Calculated properties

Task: estimate the HSE06 result for tetragonal scheelite bismuth vanadium tetraoxide (+1.6% biaxial strain parallel to (001)).
Answer: lattice constant a 5.191 Å, lattice constant c 11.44 Å, density 6.981 g/cm³, mean distance to the nearest neighbour 1.839 Å, shortest distance from O to its first shell of neighbours 1.715 Å and longest distance from O to its first shell of neighbours 1.715 Å
In the lab, unstrained BiVO4 (pucherite, Pbcn) shows a density of 6.57 g/cm³. In the lab, unstrained BiVO4 (tetragonal scheelite type, I41/a) shows a = 5.147, c = 11.722 Å.

Q: What does HSE06 give for rhombohedral AlLaS3 (R-3c) (+1.5% [1-100] uniaxial strain)?
A: The lattice constant a is 6.807 Å, the lattice constant c is 15.45 Å, the density is 4.263 g/cm³, the mean distance to the nearest neighbour is 2.474 Å, the shortest distance from S to its first shell of neighbours is 2.371 Å and the longest distance from S to its first shell of neighbours is 2.426 Å.

Q: What does r2SCAN give for rhombohedral HgMg4Se2Te3 (R3m)?
A: The lattice constant a is 4.445 Å, the lattice constant c is 54.44 Å, the density is 4.485 g/cm³, the mean distance to the nearest neighbour is 2.697 Å, the shortest distance from Hg to its first shell of neighbours is 2.681 Å and the longest distance from Hg to its first shell of neighbours is 2.797 Å.

Q: What does r2SCAN+D3(BJ) give for rhombohedral carbon dioxide (R-3c) (remark: doubtful)?
A: The lattice constant a is 9.784 Å and the lattice constant c is 12.09 Å.

Q: What does r2SCAN give for Si3C2Ge (C222)?
A: The lattice constant a is 4.735 Å, the lattice constant b is 14.16 Å, the lattice constant c is 4.773 Å, the density is 3.756 g/cm³, the mean distance to the nearest neighbour is 2.005 Å and the shortest distance from Ge to its first shell of neighbours is 2.247 Å.

Task: estimate the r2SCAN+D3(BJ) result for W2ReSSe5 (Cm) (-1.5% biaxial strain in the (001) plane).
Answer: lattice constant a 5.593 Å, lattice constant b 9.621 Å, lattice constant c 6.786 Å, density 9.246 g/cm³, mean distance to the nearest neighbour 2.456 Å and shortest distance from Re to its first shell of neighbours 2.362 Å

Task: estimate the r2SCAN+D3(BJ) result for monoclinic C4H8Cl2N8Zn (P21/c) (1.5 GPa).
Answer: lattice constant a 4.797 Å, lattice constant b 13.70 Å, lattice constant c 14.73 Å, density 2.088 g/cm³, mean distance to the nearest neighbour 1.236 Å and shortest distance from Cl to its first shell of neighbours 2.226 Å
As measured, C4H8Cl2N8Zn (P21/c) has a = 4.931, b = 14.616, c = 15.503 Å (single crystal, 293 K, single-crystal X-ray diffraction, on the paper's own axes).

Q: What does r2SCAN give for hexagonal Al3CuGe2In3 (P-62m)?
A: The lattice constant a is 6.904 Å, the lattice constant c is 4.194 Å, the density is 6.083 g/cm³ and the mean distance to the nearest neighbour is 2.674 Å.

Task: estimate the r2SCAN result for hexagonal AsPdYb (P-62m) (2 GPa) (remark: doubtful: the pseudopotential, basis or grid may have caused an error).
Answer: lattice constant a 6.785 Å, lattice constant c 4.169 Å, density 10.62 g/cm³, mean distance to the nearest neighbour 2.713 Å, shortest distance from Pd to its first shell of neighbours 2.633 Å and longest distance from Pd to its first shell of neighbours 3.248 Å
In the lab, AsPdYb (hexagonal ZrNiAl-type, P-62m) at ambient pressure shows a = 7.002, c = 3.914 Å (300 K, powder neutron diffraction).

Q: What does HSE06 give for corundum-type Mg4O9Ta2 (12 GPa)?
A: The lattice constant a is 5.053 Å, the lattice constant c is 13.69 Å, the density is 6.616 g/cm³, the mean distance to the nearest neighbour is 1.932 Å, the shortest distance from O to its first shell of neighbours is 1.883 Å and the longest distance from O to its first shell of neighbours is 2.136 Å.
Measurements on Mg4O9Ta2 (P-3c1) at ambient pressure find a = 5.161, c = 14.043 Å.

Task: estimate the HSE06+D3 result for tetragonal Br2O6Sb4Sr (I4/mmm) (-1.5% biaxial strain parallel to (001)).
Answer: lattice constant a 3.723 Å, lattice constant c 33.46 Å, density 5.945 g/cm³, mean distance to the nearest neighbour 2.307 Å, shortest distance from Br to its first shell of neighbours 3.068 Å and longest distance from Br to its first shell of neighbours 4.293 Å

Q: What does r2SCAN give for tetragonal Bi2GeTe4 (I-4m2)?
A: The lattice constant a is 6.204 Å, the lattice constant c is 12.22 Å, the density is 7.068 g/cm³ and the mean distance to the nearest neighbour is 3.045 Å.
In experiments on Bi2GeTe4 (hexagonal, R-3m), the density is 7.54 g/cm³.

Q: What does r2SCAN+rVV10 give for orthorhombic SnTe4Zr (Cmc21)?
A: The lattice constant a is 4.080 Å, the lattice constant b is 16.48 Å, the lattice constant c is 11.47 Å, the density is 6.202 g/cm³ and the mean distance to the nearest neighbour is 2.836 Å.

Task: estimate the PBEsol result for Ti4IrCo (P4/mmm).
Answer: lattice constant a 2.999 Å, lattice constant c 9.553 Å, density 8.554 g/cm³, mean distance to the nearest neighbour 2.612 Å, shortest distance from Ti to its first shell of neighbours 2.570 Å and longest distance from Ti to its first shell of neighbours 3.324 Å

Task: estimate the PBEsol result for Ca2InBi5 (I4/mmm).
Answer: lattice constant a 6.927 Å, lattice constant c 9.713 Å, density 8.835 g/cm³ and mean distance to the nearest neighbour 3.449 Å

Q: What does rev-vdW-DF2 give for monoclinic S2SeTeZr2 (Cm) (1 GPa)?
A: The lattice constant a is 13.73 Å, the lattice constant b is 3.718 Å, the lattice constant c is 6.449 Å, the density is 5.103 g/cm³, the mean distance to the nearest neighbour is 2.625 Å and the mean distance from the Zr site to its 6 nearest neighbours is 2.677 Å.

Task: estimate the r2SCAN result for cubic HfInRhRu (P-43m) (+3% biaxial strain parallel to (111)).
Answer: lattice constant a 6.506 Å, density 12.01 g/cm³, mean distance to the nearest neighbour 2.718 Å, shortest distance from Ru to its first shell of neighbours 2.690 Å, longest distance from Ru to its first shell of neighbours 2.843 Å and strain normal to the (111) plane -1.865 %

Task: estimate the HSE06 result for Cd2Be4Se3Te3 (P3m1) (+2.4% biaxial strain in the (0001) plane).
Answer: lattice constant a 4.112 Å, lattice constant c 19.93 Å, density 5.011 g/cm³, mean distance to the nearest neighbour 2.397 Å, shortest distance from Cd to its first shell of neighbours 2.610 Å and longest distance from Cd to its first shell of neighbours 2.781 Å

Task: estimate the r2SCAN result for orthorhombic Ge2Hf2Ni4Si2Zr (Immm).
Answer: lattice constant a 3.849 Å, lattice constant b 6.423 Å, lattice constant c 12.74 Å, density 9.327 g/cm³ and mean distance to the nearest neighbour 2.462 Å

Task: estimate the PBEsol result for cubic KRbTeZn (F-43m).
Answer: lattice constant a 8.304 Å, density 3.683 g/cm³ and mean distance to the nearest neighbour 3.596 Å

Q: What does r2SCAN give for monoclinic O5Sc2Sr2 (C2/m)?
A: The lattice constant a is 11.50 Å, the lattice constant b is 4.163 Å, the lattice constant c is 6.129 Å, the density is 4.299 g/cm³, the mean distance to the nearest neighbour is 2.122 Å and the β of the conventional cell is 114.7 °.

Q: What does r2SCAN give for orthorhombic AsCu3S2Se2 (Fmm2) (+0.8% biaxial strain parallel to (100))?
A: The lattice constant a is 7.533 Å, the lattice constant b is 7.764 Å, the lattice constant c is 10.88 Å, the density is 5.089 g/cm³, the mean distance to the nearest neighbour is 2.311 Å and the shortest distance from Se to its first shell of neighbours is 2.407 Å.

Task: estimate the HSE06 result for Na2HCl (P4/mmm).
Answer: lattice constant a 3.823 Å, lattice constant c 5.392 Å, density 1.738 g/cm³ and mean distance to the nearest neighbour 2.696 Å

Q: What does r2SCAN give for Zr8MnNi (C2/m) (-0.75% uniaxial strain along [010])?
A: The lattice constant a is 11.37 Å, the lattice constant b is 3.242 Å, the lattice constant c is 11.05 Å, the density is 6.877 g/cm³, the mean distance to the nearest neighbour is 2.753 Å and the shortest distance from Mn to its first shell of neighbours is 2.675 Å.

Task: estimate the r2SCAN result for σ-AlTa2 (P42/mnm).
Answer: lattice constant a 9.905 Å, lattice constant c 5.195 Å, density 12.67 g/cm³, mean distance to the nearest neighbour 2.655 Å, shortest distance from Ta to its first shell of neighbours 2.580 Å and longest distance from Ta to its first shell of neighbours 3.303 Å
Experimentally, AlTa2 (P42/mnm) has a = 9.828, c = 5.232 Å (Nb2Al type) and a density of 12.774 g/cm³ (X-ray).

Task: estimate the r2SCAN+rVV10 result for Sb4S3 (R-3m) (+2% biaxial strain in the (0001) plane).
Answer: lattice constant a 4.106 Å, lattice constant c 38.24 Å, density 5.204 g/cm³, mean distance to the nearest neighbour 2.787 Å, shortest distance from S to its first shell of neighbours 2.720 Å and longest distance from S to its first shell of neighbours 2.909 Å

Task: estimate the r2SCAN result for TaNbN2 (Cm) (at 6 GPa).
Answer: lattice constant a 13.21 Å, lattice constant b 3.130 Å, lattice constant c 5.405 Å, density 9.825 g/cm³, mean distance to the nearest neighbour 1.960 Å and shortest distance from N to its first shell of neighbours 1.951 Å

Task: estimate the r2SCAN result for orthorhombic Ag3BaGa4PdSr (I212121) (+1.5% [001] uniaxial strain).
Answer: lattice constant a 6.362 Å, lattice constant b 6.412 Å, lattice constant c 21.80 Å, density 6.976 g/cm³, mean distance to the nearest neighbour 2.780 Å and shortest distance from Pd to its first shell of neighbours 2.576 Å

Task: estimate the r2SCAN result for monoclinic CuO8V3 (C2/m) (+1% biaxial strain parallel to (010)).
Answer: lattice constant a 8.316 Å, lattice constant b 5.513 Å, lattice constant c 6.423 Å, density 3.892 g/cm³, mean distance to the nearest neighbour 1.734 Å and shortest distance from Cu to its first shell of neighbours 1.889 Å

Task: estimate the r2SCAN result for orthorhombic Ge2Pd2PtSiTi3 (Amm2) (+3% [001] uniaxial strain).
Answer: lattice constant a 3.653 Å, lattice constant b 11.30 Å, lattice constant c 6.720 Å, density 8.679 g/cm³, mean distance to the nearest neighbour 2.551 Å and shortest distance from Pd to its first shell of neighbours 2.477 Å

Task: estimate the r2SCAN result for orthorhombic Co4Ir3 (Imm2) (remark: not the ground state).
Answer: lattice constant a 2.646 Å, lattice constant b 3.627 Å, lattice constant c 18.21 Å, density 15.43 g/cm³ and mean distance to the nearest neighbour 2.518 Å

Task: estimate the PBEsol result for hexagonal AuBa2Sb3Zn2 (P63/mmc) (0.5 GPa).
Answer: lattice constant a 4.632 Å, lattice constant c 24.73 Å, density 6.993 g/cm³, mean distance to the nearest neighbour 2.898 Å and mean distance from the Ba site to its 12 nearest neighbours 3.598 Å